Computed values

- ZnSiN2 (R3m): SevenNet-0+D3(BJ) (machine-learned potential) V/N 10.6 Å^3/atom
- Si2GeO6 (C222), biaxially strained by -2.4% in the (001) plane, cell otherwise fixed: GGA-PBE (remark: doubtful) hole eff. mass (directional harmonic avg.) 2.529 m_0, strain energy 13.96 meV atom⁻¹
- B2 RuAl, -3% (001) biaxial strain: GGA-PBE computed energy gap 0.00 eV; vs expt.: unstrained RuAl (Pm-3m): band gap 0 eV (metallic, no gap)
- PbTiTe3 (Amm2): GGA-PBE theoretical density 6.311 g/cc, ⟨dNN⟩ 2.783 Å, unit cell dimension a 5.413 Å, b-axis length 7.903 Å, c-axis length 7.846 Å, mean distance between the Te site and its first-shell neighbors 2.735 Å
- orthorhombic MgSiN2 (Pna21): GGA-PBEsol unit cell dimension a 5.277 Å, b-axis length 6.470 Å, c-axis length 4.994 Å, theoretical density 3.132 g/cc, ⟨dNN⟩ 1.827 Å, shortest distance between magnesium and a neighbouring atom 2.070 Å; vs expt.: a = 5.271, b = 6.469, c = 4.984 Å (10 K, time-of-flight neutron powder diffraction, on the paper's own axes), density 3.12 g/cm³ (X-ray density, X-ray powder diffraction)
- Sc3GaN4 (Pm), constrained to the In3GaN4 lattice: LAK computed energy gap 3.06 eV
- HfSiO4 (P-42_1m): PBE0 computed energy gap 5.61 eV; vs expt.: HfSiO4 (amorphous): band gap 6.0 eV
- Sr2BiNbO6 (I4/m), P = 5 GPa: GGA-PBEsol electron effective mass 0.58 m_0
- CuPt-ordered In2PAs: GFN1-xTB (tight binding) bulk modulus K 60 GPa
- HfTiN (Cmmm): GGA-PBE unit cell dimension a 7.036 Å, b-axis length 7.544 Å, c-axis length 3.152 Å, theoretical density 9.543 g/cc, ⟨dNN⟩ 2.140 Å, shortest N–neighbor distance in the first coordination shell 2.108 Å
- SrCaHf2O6 (Pmm2), constrained to the BaCaHf2O6 lattice: GGA-PBE computed energy gap 3.98 eV
- CsCu2I3 (Cmcm), +1.5% (010) biaxial strain: GGA-PBE computed smallest valence-to-conduction band gap at the same k-point 2.005 eV
- TaNbAsP (Imm2), biaxially strained by +1% in the (100) plane, cell otherwise fixed: GGA-PBEsol computed energy gap 0.00 eV
- Sr2Ti2O3Se3 (Cmmm), P = 4.5 GPa: GGA-PBE unit cell dimension a 7.524 Å, b-axis length 9.320 Å, c-axis length 5.102 Å, theoretical density 5.160 g/cc, ⟨dNN⟩ 2.336 Å, shortest O–neighbor distance in the first coordination shell 1.922 Å
- Sr2HfTiO6 (Amm2): GGA-PBEsol G_Hill 84.81 GPa, Hill Young's modulus EH 214.6 GPa, Hill-averaged Poisson ratio 0.265, longitudinal sound velocity vl (polycrystalline) 6.448 km s⁻¹, polycrystalline shear wave velocity 3.645 km s⁻¹
- SiO2 (P6222): GGA-PBEsol V/N 14.0 Å^3/atom; vs expt.: volume 13.23 Å³/atom (diffraction)
- Ba3Al2SnO8 (Cm): GGA-PBEsol hole eff. mass (directional harmonic avg.) 1.901 m_0
- ScB2N3 (P63/mcm), on the lattice of AlB2N3: LDA wavenumber of the lowest-lying optical phonon at the Brillouin zone centre (negative if imaginary) -277.1 cm-1
- La4MgOS6 (P6_3mc), ε_[0001] = +1%, uniaxial: GGA-PBE (remark: doubtful) electron effective mass 2.74 m_0
- orthorhombic perovskite BaTiO3: GGA-PBEsol computed smallest valence-to-conduction band gap at the same k-point 2.370 eV; vs expt.: BaTiO3 (tetragonal, P4mm): smallest direct gap 3.13 eV (single crystal, 298 K, from k^2 extrapolation, optical absorption edge)
- TaWS4 (P-6m2): PW91 computed energy gap 0.00 eV
- Zn4TeSe3 (P-43m), P = 4 GPa: HSE06@PBE computed smallest valence-to-conduction band gap at the same k-point 2.062 eV
- NbW (Cmmm): rSCAN mean density of states in a window of roughly ±0.2 eV centred on EF 0.605 states/eV per atom, mean Fermi velocity ⟨vF⟩ 7.710 10⁵ m/s
- AlW2 (Fmmm): GGA-PBEsol (remark: without LO-TO splitting) maximum zone-center phonon frequency (no LO-TO splitting) 357 cm-1
- TiMo3Ge8 (Pm), ε_[100] = -3%, uniaxial: GGA-PBE computed energy gap 0.00 eV
- AgSbS2 (Pmmm), +0.8% (001) biaxial strain: GGA-PBEsol mean density of states in a window of roughly ±0.2 eV centred on EF 0.526 states/eV per atom, mean Fermi velocity ⟨vF⟩ 5.365 10⁵ m/s, strain energy 0.530 meV atom⁻¹, avg. in-plane stress (+ = tension) 0.464 GPa
- SrHfO3 (Pnma): GGA-PBE V/N 13.9 Å^3/atom
- YScN2 (C2/m): GGA-PBEsol unit cell dimension a 10.95 Å, b-axis length 3.303 Å, c-axis length 5.738 Å, theoretical density 5.264 g/cc, ⟨dNN⟩ 2.283 Å, β (conventional cell) 100.1 degrees
- CsLaAl2Ge2 (Pmm2), -1.2% (001) biaxial strain: GGA-PBE (remark: doubtful) strain energy 2.374 meV atom⁻¹
- SnGeSi2O8 (Cmm2): LDA (remark: doubtful: it includes the strain energy of another functional's geometry) ΔEf -2.39 eV atom⁻¹
- Cs2AlGaS4 (C2), -2.4% (001) biaxial strain: HSE06@PBE computed smallest valence-to-conduction band gap at the same k-point 4.423 eV
- Pt5Pd3Si8 (Pm), P = 3 GPa: GGA-PBEsol V/N 14.5 Å^3/atom